At the DFT-PBEsol level, Nb4CN3 in Fmm2 shows a near-Fermi-level density of states (DOS, window half-width ≈ 0.4 eV) of 0.348 states/eV per atom.

According to optB88-vdW, rhombohedral bismuth telluride (Bi₂Te₃) in #166 (at p = 4.5 GPa) has a V/N of 32.2 A^3/atom. When Bi2Te3 (R-3m) at ambient pressure is measured, the volume is 33.87 Å³/atom (diffraction).

According to DFT (r2SCAN), trigonal SnGe₃ in #156 (ε_biax = +1% in the (112̄0) plane) has a lattice parameter a of 4.188 angstrom, a lattice parameter c of 6.951 angstrom, a theoretical density of 5.334 g/cm3, an average distance from each atom to its closest neighbor of 2.528 angstrom, a shortest Ge nearest-neighbour distance of 2.489 angstrom and a longest Ge–X distance (X = first-shell neighbor) of 2.683 angstrom.

According to HSE06@PBE, a 2D sheet of InGe₂SbS₅ (+1.2% in-plane biaxial strain) has a calculated Eg of 1.18 eV.

At the GLLB-SC level, PbSiO4 in I-4 (remark: doubtful) shows a harmonic average of the effective mass of holes over crystal directions of 3.791 m₀.

At the PET-MAD-S 1.6 (machine-learned potential) level, zinc-blende SiGe in #216 shows a V/N of 21.4 A^3/atom.

According to PBE+D4, hexagonal magnesium oxide (MgO) in #186 has a harmonic average of the effective mass of holes over crystal directions of 1.073 m₀.

At the MACE-MPA-0 (machine-learned potential) level, HfZr2Ni3Al3 in Amm2 (+2.25% biaxial strain in the (001) plane) shows an energy relative to the unstrained structure of 9.876 meV/atom and an average in-plane stress (σxx + σyy)/2 (tensile > 0) of 4.239 GPa.